Computed values

[vdW-DF3-opt2] orthorhombic Ac2OTe4 (space group Amm2, No. 38): V/N = 30.6 Å3/atom
[DFT (r2SCAN)] Y2O2Se (space group I4/mmm): V/N = 17.6 Å3/atom
[DFT (r2SCAN)] rhombohedral Mo3WAgK3O12 (space group R-3m, No. 166): V/N = 12.0 Å3/atom
[r²SCAN+rVV10] hexagonal Ga2HgSe2 (space group P-6m2, No. 187): V/N = 26.3 Å3/atom
[revTPSS] cubic Ir3ScB (space group Pm-3m, No. 221): V/N = 13.8 Å3/atom [experimental value: volume = 12.79 Å³/atom (diffraction)]
[DFT (r2SCAN)] NbMoN2 (space group P-6m2): V/N = 10.5 Å3/atom
[DFT (r2SCAN)] cubic GaHfRu2 (space group Fm-3m, No. 225): V/N = 15.2 Å3/atom
[DFT (r2SCAN)] trigonal GaBe3CuO5 (space group P3m1, No. 156): V/N = 8.4 Å3/atom
[hybrid DFT (HSE06)] monoclinic Be6W6Hf2SiC12 (space group C2/m, No. 12): V/N = 9.1 Å3/atom
[r²SCANh] PbNiMn2O6 (space group R-3): V/N = 12.7 Å3/atom
[r²SCAN+U] ilmenite-type lithium metatantalate: V/N = 11.2 Å3/atom [experimental value: LiTaO3 (R3c): volume = 10.56 Å³/atom (diffraction)]
[DFT (r2SCAN)] rhombohedral MoSm6O12 (space group R-3, No. 148): V/N = 14.5 Å3/atom
[r²SCAN+U] monoclinic V2NaCsSi4O12 (space group C2/m, No. 12): V/N = 12.9 Å3/atom
[DFT (r2SCAN)] tetragonal scandium orthotantalate (space group P-421m, No. 113): V/N = 11.8 Å3/atom
[DFT (r2SCAN)] Y4Si3H4Br4F10 (space group P-1): V/N = 17.6 Å3/atom
[DFT (r2SCAN)] DyNiB4 (space group Pbam): V/N = 9.6 Å3/atom
[DFT (r2SCAN)] triclinic NbTaTi2Dy2Ca2O8N4 (space group P1, No. 1): V/N = 11.8 Å3/atom
[DFT (r2SCAN)] hexagonal Os6CrTiB16 (space group P-6m2, No. 187): V/N = 8.8 Å3/atom
[r²SCAN+D4] monoclinic NbTaSi4P8 (space group Pm, No. 6): V/N = 19.3 Å3/atom
[DFT (r2SCAN)] trigonal Mn9CoZn2N12 (space group P3m1, No. 156): V/N = 10.9 Å3/atom
[r²SCAN+D4] rhombohedral Al4Zr2C5 (space group R-3m, No. 166): V/N = 11.9 Å3/atom [experimental value: Al4Zr2C5 (R3m): volume = 11.86 Å³/atom (diffraction)]
[DFT (r2SCAN)] cubic Ga12ZnBa4Ge4P6 (space group I-43m, No. 217): V/N = 21.9 Å3/atom
[DFT (r2SCAN)] NiZn2Ga (space group P63/mmc): V/N = 13.7 Å3/atom
[DFT (r2SCAN)] monoclinic sodium tetrachlorobismuthate (space group P21/c, No. 14): V/N = 28.7 Å3/atom